First-principles data

Compound & Space group & Case & experiment & Theory & V/N [Å³ per atom] \\
\hline
thallous carbonate & C2/m, No. 12 & biaxially strained by +4.5% in the (010) plane & - & DFT-PBEsol & 17.9 \\
intermetallic Li$_{2}$AuSn & F$\bar{4}$3m, No. 216 & - & volume = 16.68 Å³/atom (diffraction) & rev-vdW-DF2 & 17.6 \\
gadolinium digermanate & Fd$\bar{3}$m, No. 227 & - & Gd2Ge2O7 (P1): volume = 13.02 Å³/atom (diffraction) & PBE+U & 11.8 \\
ordered Si$_{0.5}$Ge$_{2.5}$N$_{4}$ & Cc, No. 9 & biaxially strained by -0.8% in the (001) plane & - & DFT (r2SCAN) & 11.9 \\
ordered Ta$_{3.5}$Nb$_{0.5}$CN & Pm, No. 6 & biaxially strained by -1.2% in the (010) plane & - & DFT (r2SCAN) & 13.4 \\
ordered ZnSn$_{0.5}$Ge$_{0.5}$O$_{3}$ & R3, No. 146 & biaxially strained by +2% in the (0001) plane & - & DFT-PBE & 11.3 \\
anti-NiAs-type niobium mononitride & - & - & volume = 10.55 Å³/atom (diffraction) & PET-MAD-S 1.6 (machine-learned potential) & 10.7 \\
B2 FeCo & Pm$\bar{3}$m, No. 221 & - & volume = 11.66 Å³/atom (diffraction) & DFT (r2SCAN) & 11.4 \\